{"formula": "NaO₃", "sg": "P2₁", "case": "external pressure of 10 GPa", "xc": "PBEsol", "remark": "doubtful: the cells may differ in a second way, such as a distortion that only some of them made, so their differences needn't come from the stated change", "mean atomic volume [A^3/atom]": 9.9, "measured": "NaO3 (Imm2) at ambient pressure: volume = 13.33 Å³/atom (diffraction)"}
{"formula": "Nb₃ZrC₃", "sg": "R3m", "case": "external pressure of 4.5 GPa", "xc": "N12", "calculated E_gap [eV]": 0.00}
{"formula": "MgScPtAu", "sg": "F-43m", "case": "on the lattice of MgScPtCu", "xc": "r²SCAN", "density of electronic states g(E) within roughly 0.2 eV on either side of the Fermi level [states/eV per atom]": 0.417, "mean Fermi speed [10⁵ m/s]": 9.284, "intraband plasma frequency ωp (isotropic average) [eV]": 7.321, "orientation-averaged ρλ product [10⁻¹⁶ Ω m²]": 8.358}
{"formula": "AlAu₂Cd", "sg": "P4/mmm", "xc": "LDA", "density of electronic states g(E) within roughly 0.2 eV on either side of the Fermi level [states/eV per atom]": 0.224, "mean Fermi speed [10⁵ m/s]": 11.89}
{"formula": "Pt₈NiFe", "sg": "P2/m", "xc": "rVV10+SOC", "remark": "doubtful: it includes the strain energy of another functional's geometry", "mixing enthalpy with respect to R-3m FePt₄ and R-3m NiPt₄ [meV per atom]": -12.38}
{"formula": "Al3NPAs", "sg": "Imm2", "xc": "LAK", "mean atomic volume [A^3/atom]": 17.4}
{"formula": "ZnNa₃F₆", "sg": "R3", "xc": "PBEsol", "lowest ω_opt(Γ) (< 0 if imaginary) [cm⁻¹]": 112.5}
{"formula": "In₃ScSe₆", "sg": "R3m", "xc": "r2SCAN+D3(BJ)", "average electron effective mass [m_e]": 0.32}